Benchmark for Eu2MnSi2O7 (P-421m)

### Lattice constant a
| source | value | notes |
|---|---|---|
| PBE+U | 8.23 Å | calculated |
| lab | 8.139 Å | 295 K, powder XRD |

### Volume
| source | value | notes |
|---|---|---|
| PBE+U | 14.75 Å³/atom | calculated |
| r2SCAN+U | 14.15 Å³/atom | calculated |
| DFT (r2SCAN) | 14.11 Å³/atom | calculated |
| lab | 14.25 Å³/atom | 293 K, diffraction |

### Lattice constant c
| source | value | notes |
|---|---|---|
| PBE+U | 5.228 Å | calculated |
| lab | 5.163 Å | 295 K, powder XRD |

### Net moment
| source | value | notes |
|---|---|---|
| DFT (r2SCAN) | 0.75 μB/atom | calculated |
| PBE+U | 0.75 μB/atom | calculated |
| r2SCAN+U | 0.75 μB/atom | calculated |
| lab | 0.75 μB | saturation moment per atom, powder, M(H) up to 9 T at 1.8 K |